compound & space group & theory & remark & V/N [Å3/atom] & experimental value \\
\hline
Sc$_4$PdAg$_3$ & P4/mmm & GGA-PBEsol & - & 18.8 & - \\
ZnCd5Se3Te2S & Pm & PET-MAD-S 1.6 (machine-learned potential) & - & 29.2 & - \\
Ti$_4$Mn$_2$Rh$_4$Au$_2$Al$_3$Ga & Fmm2 & r²SCAN & - & 14.2 & - \\
Ag5Cu3 & I4mm & GGA-PBEsol & - & 14.7 & - \\
Co$_3$Pd$_2$Ni$_3$ & Pmmm & PET-OMat-S (machine-learned potential) & - & 12.1 & - \\
Al$_2$BPAs$_2$ & P3m1 & GGA-PBEsol & - & 18.9 & - \\
LiBeN & P2$_1$/c & HSE & - & 8.3 & volume = 8.58 Å³/atom (diffraction) \\
HfTaC2 & P4/nmm & r²SCAN & - & 11.7 & - \\
RuAl$_{12}$ & Im-3 & r2SCAN+rVV10 & - & 15.9 & - \\
Ti$_2$Pt$_2$In & P4/mbm & PET-MAD-S 1.6 (machine-learned potential) & - & 17.2 & - \\
BaSr$_3$Se$_3$Te & Immm & GGA-PBEsol & - & 33.0 & - \\
Ag$_4$Zn$_4$InGa$_3$ & P3m1 & PET-MAD-S 1.6 (machine-learned potential) & - & 16.9 & - \\
FeRh$_2$Al$_3$ & P4/mmm & SevenNet-0 (machine-learned potential) & - & 13.0 & - \\
MgCd4O5 & I4/mmm & GGA-PBEsol & - & 12.3 & - \\
Rb2ZrBr5Cl & I4mm & GGA-PBEsol & - & 32.6 & - \\
Nb$_3$Rh$_2$Cu$_2$Al & Pmm2 & r²SCAN & - & 15.1 & - \\
Ga4C3 & C2/m & PET-OMat-S (machine-learned potential) & - & 12.7 & - \\
TiRu$_5$Al$_4$ & P4/mmm & PET-OMAD-S (machine-learned potential) & - & 13.3 & - \\
scandium(III) telluride (Sc$_2$Te$_3$) & P2$_1$/m & GGA-PBEsol & - & 28.8 & Sc2Te3 (Fddd): volume = 29.41 Å³/atom (298 K, diffraction) \\
WPt$_3$Cu$_2$ & P4/mmm & EAM (force field) & doubtful: it relaxed to a cell whose proportions differ from the given one's by over 8% & 14.1 & - \\
BaPt2Cu2Au & Cccm & PET-OMAD-S (machine-learned potential) & - & 18.4 & - \\
KGeH3 & P21/m & HSE & - & 17.3 & - \\
TaTe$_4$Cl & C2/c & rev-vdW-DF2 & - & 29.2 & - \\
NiBiO$_4$ & I4$_1$md & CHGNet 0.3.0 (machine-learned potential) & - & 12.4 & - \\
silica (SiO$_2$) & P6$_2$22 & r²SCAN & - & 13.7 & volume = 13.23 Å³/atom (diffraction) \\
Y3PSb2 & I4/mmm & GGA-PBEsol & - & 26.4 & - \\
LaNi$_2$Pt$_2$Ga$_6$ & Amm2 & HSE & - & 16.1 & - \\
Pt$_2$Pd$_8$Sn & C2/m & r2SCAN+rVV10 & - & 15.1 & - \\
Si$_4$CGe$_3$ & P3m1 & r²SCAN & - & 18.5 & - \\
FrRb$_4$H$_5$ & Immm & HSE & - & 28.9 & - \\
W$_3$TeO$_{12}$ & R-3 & MACE-MPA-0 (machine-learned potential) & - & 13.3 & - \\
BeHg$_3$Te$_4$ & I-42m & PET-OMAD-S (machine-learned potential) & - & 30.8 & - \\